Simulation summary

When Ta2O5 (I4/mmm, No. 139) is calculated with DFT-PBEsol, the V/N is 18.9 Å^3/atom. In experiments on Ta2O5 (Pmmm), the volume is 12.73 Å³/atom (diffraction).
We ran MACE-MPA-0 (machine-learned potential) on Fe3Co2Pt7 (P-4m2, No. 115) and found that its V/N is 14.3 Å^3/atom.
We ran PET-MAD-S 1.6 (machine-learned potential) on Ir2Au2Ga3Al3 (Pm, No. 6) (-1.6% axial strain in the [001] direction) and found that its V/N is 16.4 Å^3/atom.
When ordered W0.5Mo0.5N (Pmma, No. 51) is calculated with PET-OMAD-S (machine-learned potential) (remark: doubtful: the cells may differ in a second way, such as a distortion that only some of them made, so their differences needn't come from the stated change), the V/N is 9.9 Å^3/atom.
When GaScN2 (P-6m2) is calculated with DFT-PBEsol, the V/N is 12.1 Å^3/atom.
When NbV2MoSe6 (R3, No. 146) is calculated with DFT-PBEsol (remark: doubtful), the V/N is 19.0 Å^3/atom.
When ordered Sn0.75Si0.25O2 (R-3, No. 148) (biaxially strained by -0.5% in the (0001) plane) is calculated with rigid-ion Morse (force field), the V/N is 10.2 Å^3/atom.
We ran DFT-PBE on L12 VPt3 (biaxially strained by -1.5% in the (111) plane) and found that its V/N is 14.7 Å^3/atom. In the lab, unstrained VPt3 (Pm-3m) shows a volume of 14.49 Å³/atom (diffraction).
We ran SevenNet-l3i5+D3(BJ) (machine-learned potential) on Hf2N2O (P2, No. 3) and found that its V/N is 12.4 Å^3/atom.
We ran DFT (LDA) on Ge4Si3C (Pm, No. 6) and found that its V/N is 18.2 Å^3/atom.
When NbWO4 (Pmn21, No. 31) is calculated with PET-MAD-S 1.6 (machine-learned potential), the V/N is 11.4 Å^3/atom.
We ran DFT-PBE on SrCaRu2O6 (I-42m) and found that its V/N is 12.1 Å^3/atom.
We ran DFT-PBEsol on quartz-type GeO2 and found that its V/N is 13.6 Å^3/atom. In the lab, it shows a volume of 13.53 Å³/atom (diffraction).
When PtCd2Zn (P4/mmm, No. 123) (+2% axial strain in the [001] direction) is calculated with optB88-vdW, the V/N is 18.7 Å^3/atom.
We ran DFT-PBE on CsO3Cl (Pmn21) (+3% biaxial strain in the (100) plane) and found that its V/N is 22.1 Å^3/atom. Measurements on unstrained CsO3Cl (R3m) find a volume of 19.67 Å³/atom (298 K, diffraction).
We ran DFT-PBE on Pb3ZrTi2O9 (P4mm, No. 99) (biaxially strained by -1.2% in the (100) plane) and found that its V/N is 14.2 Å^3/atom.